DFT results

Within r2SCAN, rhombohedral double perovskite Ba2BiTaO6 (6 GPa) is found to have a mean atomic volume of 15.2 Å³ per atom.
Within MN12-SX, C2H4N2Te2 (P21/c) is found to have a calculated smallest valence-to-conduction band gap at the same k-point of 1.908 eV.
Within OFR2, Co1 Fe5 Pt4 (P4/mmm) is found to have an electronic DOS in a window of about ±0.2 eV centered on the Fermi energy of 0.651 states/eV per atom, a spin polarization ratio near the Fermi energy of -48.88 % and a highest spin magnetic moment among all atomic sites of 3.075 μ_B.
Within HSE06, O8 P2 Zn3 (P-1) is found to have a calculated smallest valence-to-conduction band gap at the same k-point of 5.478 eV and an orientationally averaged effective hole mass (harmonic average) of 1.762 m0.
Within HSE06, MnP-type NiSi (applied [001]–[010] shear of +2.25%) is found to have an electronic DOS in a window of about ±0.2 eV centered on the Fermi energy of 0.187 states/eV per atom.
Cr2 Nb6 Sn1 (Imm2) was studied in r2SCAN, where its calculated Eg equals 0.00 eV.
Within EAM (force field), Fe1 Ni1 Pd2 (P4/mmm) (ε_biax = -1% in the (001) plane) is found to have a mean atomic volume of 13.2 Å³ per atom.
F6 Pt1 Tl2 (P-3m1) (ε = +3% along [1-100], all other strain components zero) was studied in HSE06, where its calculated smallest valence-to-conduction band gap at the same k-point equals 4.003 eV and its median photon energy hν for optical transitions equals 8.604 eV.
Hg2 Mg5 Se7 (R3m) (with the lattice vectors of Cd5Hg2Se7) was studied in HSE06, where its calculated smallest valence-to-conduction band gap at the same k-point equals 1.304 eV.
Within r2SCAN, Cu4 Sc3 (I4/mmm) (ε_biax = -1.6% in the (001) plane) is found to have a mean atomic volume of 16.1 Å³ per atom.
Within r2SCAN, Cr2 Ga1 N1 (R3m) is found to have an electronic DOS in a window of about ±0.2 eV centered on the Fermi energy of 0.391 states/eV per atom, an average electron speed at the Fermi level of 3.505 10⁵ m/s, a spin polarization ratio near the Fermi energy of -7.79 %, a highest spin magnetic moment among all atomic sites of 2.562 μ_B and a total energy with respect to the P63/mmc structure of 39.92 meV atom⁻¹. In experiments on Cr2 Ga1 N1 (P63/mmc), the ordered moment is 1.56 μB (for Cr, 6 K, neutron powder diffraction).
orthorhombic CdP2 (4 GPa) was studied in HSE06, where its calculated smallest valence-to-conduction band gap at the same k-point equals 2.574 eV and its orientationally averaged effective hole mass (harmonic average) equals 0.537 m0. As measured, CdP2 (P43212) at ambient pressure has a band gap of 2.02 eV (single crystal, 293 K).
Within HSE06, Al3 As2 B1 Sb2 (Cmm2) is found to have a calculated smallest valence-to-conduction band gap at the same k-point of 0.808 eV.
Li9BiSb2 (Immm) (+0.75% biaxial strain in the (001) plane) was studied in PBEsol, where its orientationally averaged effective hole mass (harmonic average) equals 0.259 m0, its energy difference ΔE with respect to the unstrained lattice equals 0.537 meV atom⁻¹ and its half-trace of the in-plane stress tensor (compression negative) equals 0.645 GPa.
Within LDA, Ba2 Lu2 O5 (C2/m) (remark: doubtful: it includes the strain energy of another functional's geometry) is found to have a heat of formation of -3.33 eV per atom.
Pd2 Pt1 Zn6 (C2/m) was studied in r2SCAN+SOC, where its electronic DOS in a window of about ±0.2 eV centered on the Fermi energy equals 0.240 states/eV per atom.